{"compound": "MgZnO2", "space_group": "P3m1", "method": "PET-MAD-S 1.6 (machine-learned potential)", "volume [Å³/atom]": 11.8}
{"compound": "Sr2IrVO6", "space_group": "I4/m", "system": "+3% biaxial strain in the (110) plane", "method": "DFT (PBE)", "volume [Å³/atom]": 12.5}
{"compound": "wurtzite CdSe", "space_group": "P63mc", "method": "DFT (r2SCAN)", "volume [Å³/atom]": 29.0, "lab value": "volume = 28.05 Å³/atom (diffraction)"}
{"compound": "MgCoO2", "space_group": "R-3m", "system": "at 6 GPa", "method": "DFT (PBEsol)", "volume [Å³/atom]": 8.9}